Within PBEsol, SrB$_{2}$O$_{3}$F$_{2}$ (P31m) is found to have an E$_{form}$ of -3.04 eV per atom.
W$_{2}$NiCoP$_{4}$ (P$\bar{3}$m1) was studied in r2SCAN+rVV10 (remark: doubtful: it includes the strain energy of another functional's geometry), where its E$_{form}$ equals -0.52 eV per atom.
InRh$_{2}$Cr (I4/mmm) was studied in rSCAN (remark: doubtful: it includes the strain energy of another functional's geometry), where its E$_{form}$ equals -0.29 eV per atom.
Within LDA, Sc$_{4}$SrBaO$_{8}$ (P$\bar{3}$1m) is found to have an E$_{form}$ of -3.52 eV per atom.
Within LDA, GaRbTe$_{2}$ (Ama2) (remark: doubtful: it includes the strain energy of another functional's geometry) is found to have an E$_{form}$ of -0.58 eV per atom.
NbMoSi2C4 (P3m1) (P3m1 order with 10% unlike pairs) was studied in PBEsol, where its E$_{form}$ equals 0.14 eV per atom.
Ga$_{2}$CuInO$_{4}$ (P$\bar{6}$m2) was studied in PBEsol, where its E$_{form}$ equals -1.47 eV per atom.
Na3ClBr2 (P-3m1) was studied in SCAN, where its E$_{form}$ equals -1.96 eV per atom.
Within r2SCAN, NiTaTiGe$_{5}$ (P4/mmm) is found to have an E$_{form}$ of 0.09 eV per atom.
Within HSE06, HgPbSe$_{2}$ (Pmc2$_{1}$) is found to have an E$_{form}$ of -0.36 eV per atom.
CaBa$_{2}$Se$_{3}$ (P$\bar{3}$m1) was studied in RPA@r2SCAN, where its E$_{form}$ equals -2.32 eV per atom.
Pd$_{3}$NiFe$_{12}$ (Pm$\bar{3}$m) was studied in HSE06 (remark: doubtful: it includes the strain energy of another functional's geometry), where its E$_{form}$ equals -0.11 eV per atom.
Ta2Nb3Ti2 (R-3m) was studied in rVV10, where its E$_{form}$ equals 0.05 eV per atom.
PbGaLaCa (Amm2) was studied in r2SCAN+SOC (remark: doubtful: it includes the strain energy of another functional's geometry), where its E$_{form}$ equals -0.69 eV per atom.
Within PBEsol, ZrCo$_{6}$Si$_{4}$ (P$\bar{6}$m2) is found to have an E$_{form}$ of -0.73 eV per atom.
Within r2SCAN+rVV10, Hf3Ti3Ge2Si (P-62m) (remark: doubtful: it includes the strain energy of another functional's geometry) is found to have an E$_{form}$ of -0.80 eV per atom.
Ag$_{2}$Ta (Immm) was studied in PET-OMat-S (machine-learned potential), where its E$_{form}$ equals 0.36 eV per atom.
Within PBEsol, Li$_{2}$GeSe$_{3}$ (Cc) is found to have an E$_{form}$ of -0.76 eV per atom.
Within rev-vdW-DF2, antimony selenobromide (SbSeBr) (P6$_{3}$mc) is found to have an E$_{form}$ of -0.55 eV per atom.
Experimentally, AgInTe2 (I-42d) has a formation enthalpy of -115 kJ/mol, or -0.298 eV per atom (at 298 K, by electromotive force measurements). Within rVV10, silver indium telluride (AgInTe$_{2}$) (Pna2$_{1}$) (remark: doubtful: it includes the strain energy of another functional's geometry) is found to have an E$_{form}$ of -0.19 eV per atom.
Experiment gives SnSe (Cmcm) a formation enthalpy of -94.5 kJ/mol, or -0.49 eV/atom (β, 298 K). Within rev-vdW-DF2, β-tin monoselenide is found to have an E$_{form}$ of -0.47 eV per atom.
Within r2SCAN, Ga$_{2}$CaTe$_{4}$ (P$\bar{4}$2m) is found to have an E$_{form}$ of -0.70 eV per atom.
MnIr4CuGa2 (P4/mmm) was studied in LDA (remark: not the ground state), where its E$_{form}$ equals -0.18 eV per atom.
AlZn$_{4}$Rh$_{5}$ (P4/mmm) was studied in r2SCAN, where its E$_{form}$ equals -0.61 eV per atom.